* ScZrBi in I4/mmm, tetragonal: PET-OMAD-S (machine-learned potential) volume 23 Å³ per atom
* PdZn in Pmmn, orthorhombic: SevenNet-l3i5 (machine-learned potential) volume 15 Å³ per atom; vs lab value: PdZn (P4/mmm): volume 14.06 Å³/atom (diffraction)
* Rb2PdHg2Cl8 in C2/m: SevenNet-l3i5 (machine-learned potential) volume 31 Å³ per atom; vs lab value: volume 27.85 Å³/atom (diffraction)
* GeC in R3m, rhombohedral: hybrid DFT (HSE06) volume 12 Å³ per atom
* Mo4Fe in I4/m, tetragonal: DFT (PBEsol) volume 15 Å³ per atom
* TaNb3As2P2 in Cm, monoclinic, (001) in-plane biaxial strain of +2.25%: DFT (PBEsol) volume 17 Å³ per atom
* VSiC2 in P3m1: MACE-MPA-0 (machine-learned potential) volume 11 Å³ per atom
* Y2ZnPtO6 in C2/m, monoclinic: DFT (PBEsol) volume 12 Å³ per atom
* Co5GaC2 in Immm, -0.5% biaxial strain in the (001) plane: DFT (r2SCAN) (remark: doubtful: it relaxed to a cell whose proportions differ from the given one's by over 8%) volume 9 Å³ per atom
* CsAgCdS2 in I-4m2, tetragonal: DFT (PBEsol) volume 25 Å³ per atom
* laitakarite (Bi4Se3), uniaxial strain ∥ [11-20]: +2.4%: rVV10 volume 32 Å³ per atom; vs lab value: unstrained Bi4Se3 (R-3m): volume 30.08 Å³/atom (diffraction)
* Li4OBr2 in I4/mmm, tetragonal, (110) in-plane biaxial strain of -1%: AM05 volume 15 Å³ per atom
* famatinite Cu3SbS4 in I-42m, -0.8% uniaxial strain along [110]: PET-MAD-S 1.6 (machine-learned potential) volume 19 Å³ per atom; vs lab value: unstrained Cu3SbS4 (I-42m): volume 19.55 Å³/atom (diffraction)
* CaVNO2 in I4/mcm, tetragonal: PET-OMat-S (machine-learned potential) volume 11 Å³ per atom
* Cs2LiYI6 in Fm-3m, cubic: MACE-MPA-0 (machine-learned potential) volume 45 Å³ per atom
* Cu4LiAl in C2/m, monoclinic: DFT (PBEsol) volume 12 Å³ per atom
* CaRhSe3 in Cmcm, orthorhombic, (001) in-plane biaxial strain of +1%: DFT (PBEsol) volume 20 Å³ per atom
* FeIrPt6 in I4/mmm, tetragonal, (001) in-plane biaxial strain of +2%: rMS-RPBEl volume 15 Å³ per atom
* Mn3Co in Immm: DFT (PBEsol) volume 11 Å³ per atom
* Cr2GaC MAX phase: optPBE-vdW volume 11 Å³ per atom
* rocksalt GaN in Fm-3m, cubic, (110) in-plane biaxial strain of +0.75%: hybrid DFT (HSE06) volume 9 Å³ per atom; vs lab value: unstrained GaN (P63mc): volume 11.52 Å³/atom (diffraction)
* NbW4S9Te in R3m: r2SCAN+D3(BJ) volume 19 Å³ per atom
* C23H11F5O2S2 in P-1, triclinic, pressurized to 1 GPa: DFT (LDA) volume 9 Å³ per atom; vs lab value: C23H11F5O2S2 (P-1) at ambient pressure: volume 11.21 Å³/atom (293 K, diffraction)
* Ta8V in I4/mmm: SevenNet-l3i5 (machine-learned potential) volume 18 Å³ per atom